{"formula": "PuIn2", "sg": "Cmmm", "case": "+1.5% biaxial strain in the (100) plane", "xc": "PET-OMat-S (machine-learned potential)", "remark": "not the ground state", "average volume per atom [Å³ per atom]": 26}
{"formula": "hcp Ru", "sg": "#194", "case": "+0.75% axial strain in the [11-20] direction", "experiment": "unstrained Ru (P63/mmc): volume 13.57 Å³/atom (diffraction)", "xc": "SevenNet-0 (machine-learned potential)", "average volume per atom [Å³ per atom]": 14}
{"formula": "tetragonal MnCo2Pt9", "sg": "#123", "xc": "DFT-PBEsol", "average volume per atom [Å³ per atom]": 14}
{"formula": "Sc2Se2Te", "sg": "Immm", "case": "-1% biaxial strain in the (001) plane", "xc": "DFT-PBEsol", "average volume per atom [Å³ per atom]": 25}